WTi4C5 in R-3m | r2SCAN | N(E) within ~0.4 eV of E<sub>F</sub>: 0.227 states/eV per atom
Hg<sub>2</sub>MgLi<sub>4</sub>Ge in #160, neutral vacant Li site (Va<sub>Li</sub>) (next to 3 Ge, 4 Hg, 4 Li and 3 Mg), 32 atoms per supercell | vdW-DF | N(E) within ~0.4 eV of E<sub>F</sub>: 0.255 states/eV per atom
Al<sub>4</sub>CuTi in #129 | LDA | N(E) within ~0.4 eV of E<sub>F</sub>: 0.701 states/eV per atom
AlAgMn<sub>2</sub> in #123 | LDA (remark: not the ground state) | N(E) within ~0.4 eV of E<sub>F</sub>: 0.911 states/eV per atom | spin polarization around the Fermi energy: -18.69 % | G<sub>Hill</sub>: 72.14 GPa | E<sub>Hill</sub>: 183.4 GPa | C11: 247.8 GPa | C12: 33.36 GPa
fluorite-type PtAl2 in Fm-3m, Pb substituting for Al, 1 in 16 | PBE | N(E) within ~0.4 eV of E<sub>F</sub>: 0.388 states/eV per atom
B11 TiAg in P4/nmm, Li substituting for Ag, 1 in 16 | PBEsol | N(E) within ~0.4 eV of E<sub>F</sub>: 0.568 states/eV per atom
HfSeTe in #156 | PBE+D3(BJ) | N(E) within ~0.4 eV of E<sub>F</sub>: 0.231 states/eV per atom
Nb<sub>2</sub>TaN<sub>3</sub> in #38, S atom occupying a N lattice site (S<sub>N</sub>) (next to 2 Nb and 4 Ta), 16.7% S substitution | AM05 | N(E) within ~0.4 eV of E<sub>F</sub>: 0.191 states/eV per atom
NiPtTe<sub>2</sub> in #160, neutral Ni antisite on the Te site (Ni<sub>Te</sub>) (next to 3 Ni), 28 atoms per supercell | PBEsol | N(E) within ~0.4 eV of E<sub>F</sub>: 0.582 states/eV per atom
MnNbP in #62 | LDA | N(E) within ~0.4 eV of E<sub>F</sub>: 0.883 states/eV per atom | spin polarization around the Fermi energy: -29.99 % | maximum local spin moment: 0.777 Bohr magnetons [expt.: ordered moment 1.2 μB (orthorhombic Pnma, for Mn, earlier magnetic structure determination)]
CuNi<sub>4</sub>Co<sub>3</sub> in #156 | r2SCAN | N(E) within ~0.4 eV of E<sub>F</sub>: 0.966 states/eV per atom | spin polarization around the Fermi energy: -71.08 % | maximum local spin moment: 1.901 Bohr magnetons
FeCo4Ni3 in P3m1, Ga substituting for Co (next to 6 Co, 3 Fe and 3 Ni), 6.25% Ga | PBEsol | N(E) within ~0.4 eV of E<sub>F</sub>: 1.279 states/eV per atom | spin polarization around the Fermi energy: -41.05 % | M<sub>tot</sub> per cell: 37.29 Bohr magnetons | maximum local spin moment: 1.758 Bohr magnetons